DFT (PBEsol) run on Pb2SnZnS4 [Pm], at 2 GPa finished: hole conductivity effective mass (directional harmonic mean) = 0.453 m₀
MVS run on V3Ru2 [P4/mmm] finished: average DOS within approximately ±0.2 eV of the Fermi level = 1.111 states/eV per atom
rVV10 run on C8H2Br4O4 [C2/m] finished: calculated lowest direct bandgap = 3.049 eV
r2SCAN+D3(BJ)-ATM run on InSr [R-3m, no. 166], initialized in the R-3m phase finished: volume = 35.8 Å^3/atom
GAM run on ordered MgZn0.75Cd0.25LaIn [P-43m, no. 215] finished: volume = 25.9 Å^3/atom
DFT (r2SCAN) run on NiSc4 [I4/m, no. 87] finished: E_f = -0.17 eV/atom
HSE06+BSE run on gallium vanadate (GaVO4) [Cmcm, no. 63], ε_[100] = +0.75%, uniaxial finished: binding energy Eb of the lowest-energy direct exciton = 1.104 eV, excitation energy of the lowest-lying bright excitonic state = 3.946 eV, RI at 589 nm (incl. excitons) = 2.153
DFT (LDA) run on VBe12 [I4/mmm, no. 139] (remark: doubtful: it includes the strain energy of another functional's geometry) finished: E_f = -0.09 eV/atom
PET-MAD-S 1.6 (machine-learned potential) run on Hf [Im-3m] finished: volume = 22.1 Å^3/atom [experiment: Hf (P63/mmc): volume = 22.35 Å³/atom (diffraction)]
DFT (r2SCAN) run on Ga2AuCoLa [P4/nmm, no. 129] finished: calculated band-gap energy = 0.00 eV
GW (G0W0 from HSE06) run on C6H8Al2O4 [P-1, no. 2], ε_[001] = +2%, uniaxial finished: calculated lowest direct bandgap = 5.921 eV
SOGGA run on AlKTe2 [P42/m, no. 84], (001) plane strained biaxially by -3% finished: effective mass of electrons = 0.66 m₀
DFT (r2SCAN) run on Os2Sb2TeS [P-1], -3.6% uniaxial strain along [010] finished: hole conductivity effective mass (directional harmonic mean) = 0.605 m₀, strain energy Es = 19.31 meV per atom, uniaxial stress σ (positive in tension) = -8.334 GPa
SevenNet-0 (machine-learned potential) run on Mn4FeNi3 [Pmmm] finished: bulk modulus B = 140 GPa
vdW-DF2 run on HfCoGe2 [P4/nmm] finished: calculated band-gap energy = 0.00 eV
DFT (r2SCAN) run on BiYMg2O6 [R3, no. 146] finished: effective mass of electrons = 0.54 m₀
DFT (r2SCAN) run on fcc palladium finished: average DOS within approximately ±0.2 eV of the Fermi level = 2.167 states/eV per atom, mean Fermi speed = 2.941 10⁵ m/s, Hill shear modulus = 42.34 GPa, VRH Young's modulus = 118.1 GPa, stiffness matrix element C11 = 217.5 GPa, stiffness matrix element C12 = 171.6 GPa [experiment: shear modulus = 48.3 GPa, Young's modulus = 124 GPa (in tension), C11 = 227.1 GPa (single crystal, 300 K), C12 = 176 GPa (cubic, single crystal, 298 K, adiabatic)]
DFT (PBEsol) run on RuCo2NiAl4 [P4/mmm], +1.2% biaxial strain in the (100) plane finished: lattice parameter c = 2.943 Å, volumetric mass density = 6.615 g/cm3, average distance from each atom to its closest neighbor = 2.503 Å, minimum first-shell distance around Al = 2.500 Å, longest Al bond length in the first coordination shell = 2.511 Å, out-of-plane strain ε⊥ for the (100) orientation = -1.019 %
DFT (r2SCAN) run on Ru4La2GeSb3 [P-4m2, no. 115] finished: E_f = -0.59 eV/atom
DFT (PBEsol) run on Ni2Co3Ru3 [Immm, no. 71] finished: volume = 11.5 Å^3/atom
EAM (force field) run on ZrPt6Al [P4/mmm] finished: bulk modulus B = 186 GPa
r2SCAN+rVV10 run on thortveitite-type magnesium pyroarsenate finished: effective mass of electrons = 0.41 m₀
hybrid DFT (HSE06) run on Ti3SbO2 [P-3m1] finished: calculated band-gap energy = 0.00 eV
hybrid DFT (HSE06) run on lanthanum tantalate (LaTaO4) [Pbca, no. 61], (001) plane strained biaxially by +2.4% finished: calculated band-gap energy = 4.40 eV
PBE0 run on CdKCO3F [P-6m2, no. 187] finished: calculated band-gap energy = 4.38 eV [experiment: optical gap = 5.46 eV (powder, UV-vis diffuse reflectance)]
HSEsol run on ordered Mg0.25Cd0.5Zn0.25Te [P-42m, no. 111] finished: calculated band-gap energy = 2.00 eV
DFT (r2SCAN) run on IrAsF6 [R-3] finished: bulk modulus B = 39 GPa
EAM (force field) run on Pt2Cu7 [P-31m] finished: stiffness matrix element C44 = 42.39 GPa, ν (Hill average) = 0.346, longitudinal sound velocity vl (polycrystalline) = 4.017 km s⁻¹, transverse wave speed cT in a polycrystalline solid = 1.948 km s⁻¹, elastic Debye temperature θD = 285.1 K
DFT (PBEsol) run on Pd11Mn [Immm, no. 71], (001) plane strained biaxially by -0.8% (remark: not the ground state) finished: average DOS within approximately ±0.4 eV of the Fermi level = 1.449 states/eV per atom, spin polarization P close to the Fermi level = 9.52 %, highest spin magnetic moment among all atomic sites = 3.857 μ_B, strain energy Es = 1.026 meV per atom, mean biaxial stress (tension positive) = -1.418 GPa
OFR2 run on TlCuPdZr [F-43m, no. 216] finished: average DOS within approximately ±0.2 eV of the Fermi level = 0.380 states/eV per atom, mean Fermi speed = 5.032 10⁵ m/s
hybrid DFT (HSE06) run on HfWSe4 [P2/m] finished: average DOS within approximately ±0.2 eV of the Fermi level = 0.419 states/eV per atom
DFT (r2SCAN) run on HfTiFe3Sb2 [Cm], Cm order (remark: doubtful) finished: effective mass of electrons = 3.64 m₀